First-principles data

Within DD-r2SCANH, Pt2KCs3H4 (P-4m2) (at the lattice parameters of KRb3Pt2H4) is found to have a theoretical smallest direct gap of 3.770 eV.

TaNb3P2N2 (Cm) was studied in HSE06 hybrid DFT, where its energy of mixing from TaNb3P4 and TaNb3N4 in the Cm structure equals 279.8 meV/atom.

Ru4Y2Ge2AsP (Amm2) was studied in DFT (PBEsol) (remark: doubtful: it relaxed to a cell whose proportions differ from the given one's by over 8%), where its formation energy equals -0.84 eV per atom.

Experiment gives unstrained CoPtF6 (R-3) a volume of 12.46 Å³/atom (diffraction). CoPtF6 (R-3) (+0.8% biaxial strain in the (10-10) plane) was studied in SevenNet-l3i5 (machine-learned potential), where its volume equals 13.4 Å³ per atom.

Within PET-OMat-S (machine-learned potential), ordered Mg0.25Cd0.75Te (P3m1) is found to have a volume of 35.9 Å³ per atom.

Within DFT (PBEsol), Ga2Sr3O6 (I4/mmm) is found to have a lowest optical phonon at the zone centre (negative if imaginary) of 84.53 cm⁻¹, a mean electronic relative permittivity of 4.208, a long-wavelength refractive index (mean over directions) of 2.051 and a birefringence (extraordinary less ordinary index) of -0.100.

Within vdW-DF-C09, Hf3C2N (P-3m1) is found to have a formation energy of -1.53 eV per atom.

Within DFT (PBEsol), IrVGe (F-43m) is found to have a bulk modulus of 205 GPa.